Computed values

According to RPA, diamond cubic elemental silicon in Fd-3m (geometry optimized with r2SCAN) has a bulk modulus of 98 GPa. Experimentally, it has a bulk modulus of 99 GPa (experimental reference value).

According to rVV10, BaPd(IO3)4 in P1 has a lattice constant a of 5.749 Å, a lattice constant b of 7.364 Å, a lattice constant c of 8.118 Å, a cell angle α of 105.54 degrees, a cell angle β of 94.07 degrees and a cell angle γ of 112.57 degrees.

According to vdW-DF2, Zr2Co in I4/mcm has a spin moment of Zr of 0.00 μB and a spin moment of Co of 0.00 μB.

According to GGA-PBE, chalcopyrite silver aluminium diselenide has a computed band gap of 1.1 eV. When it is measured, the band gap is 2.55 eV (chalcopyrite).

According to LAK, CsO12Se2Ta3 in P-3m1 has a computed least direct gap of 3.32 eV.

At the vdW-DF-cx level, orthorhombic strontium dihydride shows a volume of 14 Å³ per atom. As measured, it has a volume of 14.93 Å³/atom (293 K, diffraction).

At the rev-vdW-DF2 level, cobaltosic oxide (Co3O4) in Fd-3m shows an elastic constant C33 of 309 GPa, an elastic constant C44 of 90.0 GPa and an elastic constant C66 of 90.0 GPa.

According to B3LYP, disodium trititanate (Na2Ti3O7) in P2_1/m has a computed band gap of 5.0 eV. In experiments on it, the optical gap is 3.7 eV (pristine, undoped, UV-vis diffuse reflectance).

According to HSEsol, AlB2-type CrB2 in P6/mmm has a lattice constant a of 2.969 Å and a lattice constant c of 3.046 Å. As measured, it has a = 2.972, c = 3.083 Å (single crystal, single-crystal neutron diffraction).

At the SCAN level, NdGaO3 in Pnma shows a longitudinal speed of sound of 6.40 km/s, a transverse speed of sound of 3.45 km/s and a Debye temperature of 506 K. Experiment gives it a Debye temperature of 514.2 K (77 K, from elastic constants, ultrasonic elastic constants).

At the HSE level, Ba2YInSe5 in Cmc21 shows a volume of 30 Å³ per atom. When it is measured, the volume is 29.37 Å³/atom (153 K, diffraction).

At the HSE06 with spin-orbit coupling level, In2Li2S6Si in Cc (geometry optimized with r2SCAN) shows a computed band gap of 3.3 eV. As measured, it has an optical gap of 3.61 eV (at an unstated temperature).